Within r2SCAN meta-GGA, SrZrO3 in Pnma is found to have a formation energy of -3.59 eV per atom. Measurements on it find a formation enthalpy of -3.6634 eV/atom (298 K).
Within AM05, CrB-type ScSi in #63 is found to have a lattice constant a of 3.943 Å, a lattice constant b of 9.821 Å and a lattice constant c of 3.637 Å. In experiments on it, a = 3.988, b = 9.882, c = 3.659 Å (powder, experimental cell quoted from ICSD 42946, on the paper's own axes).
Pd2HfIn in Fm-3m was studied in PBE+D3, where its volume equals 17.4 Å³ per atom.
Nb1 Se3 in #11 was studied in DFT-LDA, where its bulk modulus equals 51 GPa.
Bi4 Cs1 Te6 in #12 was studied in optB86b-vdW, where its calculated band gap equals 0.33 eV. Experiment gives Bi4 Cs1 Te6 (C2/m) a band gap of 0.1 eV (powder, 295 K, infrared diffuse reflectance).
Within revTPSS, O2 Sr1 in #139 is found to have a calculated least direct gap of 3.13 eV.
argyrodite (Ag₈GeS₆) was studied in HSE06 hybrid DFT, where its calculated band gap equals 1.53 eV. In the lab, it shows a band gap of 1.4 eV (single crystal).
rock-salt EuSe in Fm-3m was studied in r2SCAN meta-GGA, where its isotropic shear modulus equals 34.1 GPa, its isotropic Young's modulus equals 82.2 GPa, its isotropic Poisson's ratio equals 0.205, its elastic constant C11 equals 121 GPa, its elastic constant C12 equals 9.3 GPa and its elastic constant C13 equals 9.3 GPa. In experiments on EuSe (Fm-3m), the C11 is 116 GPa (cubic, 77 K) and the C12 is 12 GPa (cubic, 77 K).
TlBiS2 in R-3m (on the r2SCAN+rVV10 structure) was studied in B3LYP, where its calculated band gap equals 1.30 eV. When it is measured, the band gap is 0.4 eV.
wurtzstannite Cu₂CdGeS₄ was studied in PBE+D3, where its volume equals 19.6 Å³ per atom. As measured, it has a volume of 19.85 Å³/atom (diffraction).
Within DFT-LDA, Mn1 Nb2 O6 in #60 is found to have a static dielectric constant of 29.5. Experiment gives it a static permittivity of 22.4 (ceramic, microwave frequency).
Within HSEsol, marcasite-type CrSb₂ is found to have a spin moment of Cr of 3.33 μB. Measurements on it find an ordered moment of 1.94 μB (for Cr, by neutron diffraction).
Ce7 Ni3 in #186 was studied in BLYP, where its net magnetic moment equals 0.43 μB per atom.
Na2In2GeS6 in Cc was studied in SCAN, where its lattice constant a equals 12.133 Å, its lattice constant b equals 7.866 Å, its lattice constant c equals 12.367 Å and its cell angle β equals 108.86 degrees. Measurements on it find a = 12.165, b = 7.821, c = 12.236 Å (single crystal, 293 K, single-crystal X-ray diffraction, on the paper's own axes).
Within r²SCAN0, corundum-type Ti₂O₃ is found to have a spin moment of Ti of 0.68 μB.
BiMn2O5 in Pbam was studied in revPBE+D3 (remark: D3 may have made this false), where its volume equals 11.6 Å³ per atom. As measured, it has a volume of 11.59 Å³/atom (diffraction).